Calculations on monoclinic SbGaSe$_{2}$Te [Cm] with rev-vdW-DF2 yield a volume of 26.3 A^3/atom.

Calculations on AuMg3 [P63/mmc] with DFT (PBE) yield a volume of 19.4 A^3/atom. When AuMg3 (P63/mmc) is measured, the volume is 19.72 Å³/atom (diffraction).

With rev-vdW-DF2, we obtain for trigonal PdTeSe [P3m1] a volume of 23.0 A^3/atom.

Calculations on zinc-blende BeS [F-43m] with PET-OMAD-S (machine-learned potential) yield a volume of 14.2 A^3/atom.